Calculated properties

Formula & Space group & System & Functional & Remark & Cell volume per atom [Å³ per atom] & experimental value \\
\hline
fcc Ni & - & - & revPBE & - & 11.1 & volume 10.94 Å³/atom (diffraction) \\
Cr2ZrCN2 & I4mm & - & PET-OMat-S (machine-learned potential) & - & 10.3 & - \\
bcc In & - & - & MACE-MPA-0 (machine-learned potential) & - & 27.5 & In (I4/mmm): volume 25.49 Å³/atom (diffraction) \\
ordered Cd$_{0.5}$Mg$_{0.5}$S$_{0.5}$Se$_{0.5}$ & P3m1 & +1.5% biaxial strain parallel to (0001) & PBEsol & - & 25.7 & - \\
Rb2Ge2Cl3Br3 & P-4m2 & - & LDA & - & 28.8 & - \\
Ag$_{3}$Li$_{3}$H$_{5}$Br & P3m1 & - & LDA & - & 11.0 & - \\
CoNi7Al8 & Pmmm & -1% biaxial strain in the (001) plane & EAM (force field) & - & 11.4 & - \\
PtSb$_{2}$ (platinum antimonide) & I4/mmm & - & PBE+D3(BJ) & - & 21.8 & PtSb2 (Pa-3): volume 22.28 Å³/atom (diffraction) \\
intermetallic AgCd & Pm$\bar{3}$m & - & PBE & - & 19.3 & volume 18.46 Å³/atom (diffraction) \\
orthorhombic Cu$_{3}$AsS$_{4}$ & - & +0.5% biaxial strain parallel to (001) & PBE+D3(BJ) & - & 18.2 & unstrained Cu3AsS4 (Pmn21): volume 18.27 Å³/atom (diffraction) \\
Al$_{5}$N$_{4}$As & I$\bar{4}$ & - & r2SCAN & - & 12.2 & - \\
ordered HgSe$_{0.5}$Te$_{0.5}$ & P3m1 & - & PBEsol & - & 31.8 & - \\
Zn$_{2}$PI & P3m1 & - & MACE-MPA-0+D3(BJ) (machine-learned potential) & - & 25.3 & - \\
ZrTa$_{3}$Si$_{4}$ (zirconium tantalum silicide) & Cmc2$_{1}$ & - & MACE-MPA-0 (machine-learned potential) & - & 15.7 & - \\
Zr$_{2}$CN & R$\bar{3}$m & - & PBE & doubtful & 12.5 & - \\
HfMn3Fe3SiGe5 & P2 & - & PBEsol & - & 13.1 & - \\
ordered Cs$_{0.5}$Li$_{0.5}$CuBr$_{3}$ & I$\bar{4}$m2 & at 1.5 GPa & PET-OMat-S (machine-learned potential) & - & 27.6 & - \\
ZrTa$_{6}$C$_{7}$ (zirconium tantalum carbide) & R$\bar{3}$m & -1.5% biaxial strain parallel to (0001) & PET-OMat-S (machine-learned potential) & - & 11.2 & - \\
ordered ZnS$_{0.5}$Se$_{0.5}$ & P3m1 & +2% biaxial strain parallel to (0001) & Stillinger-Weber (force field) & - & 21.8 & - \\
W$_{4}$Ta$_{2}$CN$_{5}$ & P3m1 & - & PBE & - & 10.5 & - \\
ScBiFe2O6 & R3 & -1.5% biaxial strain in the (0001) plane & MACE-MPA-0 (machine-learned potential) & - & 12.1 & - \\
Sn$_{2}$SO$_{3}$ & R$\bar{3}$m & - & PBEsol & - & 16.5 & - \\
SrZrPd4Si4 & P4mm & - & PBE & - & 17.5 & - \\
LiMnO$_{2}$ (lithium manganese oxide) & Fddd & -0.75% biaxial strain parallel to (001) & PBEsol & - & 9.0 & unstrained LiMnO2 (Pmmn): volume 9.24 Å³/atom (diffraction) \\
ordered GaAs$_{0.75}$Sb$_{0.25}$ & Amm2 & - & PBEsol & - & 24.1 & - \\
Ge$_{4}$Si$_{3}$C & Pm & - & revTPSS & - & 18.7 & - \\
ScAlO3 & R3c & - & PBEsol & - & 9.8 & ScAlO3 (Pnma): volume 9.30 Å³/atom (293 K, diffraction) \\
cubic Laves phase Au$_{2}$Na & - & - & PBEsol & - & 20.1 & volume 20.16 Å³/atom (diffraction) \\
ordered In$_{0.5}$Ga$_{0.5}$N & P$\bar{4}$m2 & under uniaxial strain of +1% in the [110] direction & PBE+D4 & - & 13.5 & - \\
V$_{2}$S$_{5}$ (vanadium sulfide) & I4/mmm & - & WC & - & 28.5 & - \\
Si3C2Ge & C2221 & - & MACE-MPA-0 (machine-learned potential) & - & 13.5 & - \\
Fe$_{3}$Sb (iron antimonide) & Pm$\bar{3}$m & - & PBE & - & 14.1 & - \\